- Ti5Ge3 (space group P6_3/mcm, No. 193): r2SCAN V/N 16.0 Å3/atom; vs lab value: volume = 16.06 Å³/atom (diffraction)
- Ca2PdGe3 (space group P6/mmm, No. 191): r2SCAN V/N 21.9 Å3/atom; vs lab value: volume = 21.82 Å³/atom (diffraction)
- In2ZrF6 (space group P-3m1, No. 164): HSE06+D3 V/N 21.0 Å3/atom
- Ag2HgGeSeS3 (space group Pmn21): r2SCAN+rVV10 V/N 23.4 Å3/atom
- Y6CoBi2 (space group P-62m, No. 189): r2SCAN V/N 28.1 Å3/atom
- Mg6GeO8 (space group Fm-3m, No. 225): HSE06 V/N 9.8 Å3/atom
- Ba3Si2B6O16 (space group P-1): r2SCAN+rVV10 V/N 11.3 Å3/atom; vs lab value: volume = 11.49 Å³/atom (298 K, diffraction)
- Ti2NbC (space group C2/m, No. 12): r2SCAN V/N 14.3 Å3/atom
- SrCaPrSbO6 (space group P-1, No. 2): r2SCAN V/N 14.4 Å3/atom
- ScAlO3 (space group P6_3cm, No. 185): r2SCANh V/N 10.2 Å3/atom; vs lab value: ScAlO3 (Pnma): volume = 9.30 Å³/atom (293 K, diffraction)
- Sc2C (space group P-3m1, No. 164): PBEsol V/N 17.6 Å3/atom
- Cr2Ta2O11 (space group P21/m): r2SCAN+U V/N 14.8 Å3/atom
- Cu2HgGeTeSe3 (space group Cm): r2SCANh V/N 24.4 Å3/atom
- Cu2Al2Se3S (space group C2, No. 5): r2SCAN+rVV10 V/N 20.5 Å3/atom
- Hf3NbAl2C2 (space group P3m1, No. 156): PBEsol V/N 15.7 Å3/atom
- In2Se5 (space group C2/m, No. 12): rev-vdW-DF2 V/N 27.2 Å3/atom
- Ga2SnTe (space group P-4m2, No. 115): HSE06 V/N 30.2 Å3/atom
- Dy(HCO2)3 (space group R3m, No. 160): r2SCAN+rVV10 V/N 9.3 Å3/atom
- V2AlB6 (space group P6/mmm, No. 191): r2SCAN V/N 8.0 Å3/atom
- MgTiIn2 (space group P4/mmm): PBEsol V/N 19.6 Å3/atom
- Y3GaS2 (space group Immm, No. 71): HSE06 V/N 22.6 Å3/atom
- Y4Zr3O12 (space group P-1, No. 2): r2SCAN V/N 13.2 Å3/atom
- La4Zn2O (space group Fd-3m, No. 227): r2SCAN V/N 25.2 Å3/atom
- thortveitite-type In2Ge2O7 (space group C2/m, No. 12): r2SCAN V/N 13.0 Å3/atom; vs lab value: volume = 12.73 Å³/atom (300 K, diffraction)
- Pd3Zn5 (space group P4/mmm, No. 123): PBEsol V/N 13.7 Å3/atom
- Li5NiMn2O8 (space group C2/m, No. 12): r2SCAN+U V/N 8.2 Å3/atom
- Ag2HgSnSeS3 (space group Cm, No. 8): r2SCAN V/N 25.5 Å3/atom
- Cu2ZnSiTe3S (space group Cm, No. 8): r2SCAN+rVV10 V/N 23.8 Å3/atom
- Mg2CdZn2Se5 (space group Imm2): r2SCAN+rVV10 V/N 24.9 Å3/atom
- Ba3Au2O (space group Cmcm, No. 63): r2SCAN+rVV10 V/N 30.8 Å3/atom
- 2H-AgGaO2: r2SCAN V/N 12.0 Å3/atom; vs lab value: AgGaO2 (Pna21): volume = 13.59 Å³/atom (293 K, diffraction)
- ErVO4 (space group I4_1/amd, No. 141): r2SCAN V/N 12.9 Å3/atom; vs lab value: volume = 13.17 Å³/atom (diffraction)